{"compound": "Mn", "space_group": "I4/mmm", "method": "PBE", "density of states within about 0.4 eV of the Fermi level [states/eV per atom]": 1.241, "largest spin moment on one atom [μB]": 1.891, "expt.": "Mn (α, I-43m): ordered moment 0.5 μB (for Mn, neutron diffraction)"}
{"compound": "w-boron nitride", "space_group": "P6_3mc", "method": "LDA", "calculated smallest direct gap [eV]": 8.219, "expt.": "BN (hexagonal layered, P63/mmc): smallest direct gap 6.36 eV (film, 300 K, photocurrent excitation spectroscopy)"}
{"compound": "AlInPSb", "space_group": "Pmm2", "method": "LDA", "lowest optical phonon at the zone centre (negative if imaginary) [cm⁻¹]": 65.00}
{"compound": "CdPbTe2", "space_group": "P3m1", "method": "LDA", "mean electron mass [electron masses]": 0.29}
{"compound": "strontium orthoplumbate", "space_group": "Pbam", "system": "+0.75% [100] uniaxial strain", "method": "PET-OMat-S (machine-learned potential)", "volume [Å³ per atom]": 16.3, "expt.": "unstrained Sr2PbO4 (Pbam): volume 15.47 Å³/atom (diffraction)"}
{"compound": "WMo3N4", "space_group": "P63mc", "method": "AM05", "volume [Å³ per atom]": 9.9}
{"compound": "VCr2O6", "space_group": "P42/mnm", "method": "r²SCAN", "net moment [μB per atom]": 0.56}
{"compound": "Ti3Mo3Co7", "space_group": "R3m", "system": "+1.5% biaxial strain in the (11-20) plane, other dimensions held", "method": "PET-OMAD-S (machine-learned potential)", "energy relative to the unstrained cell [meV/atom]": 8.582, "mean in-plane stress, positive in tension [GPa]": 7.243}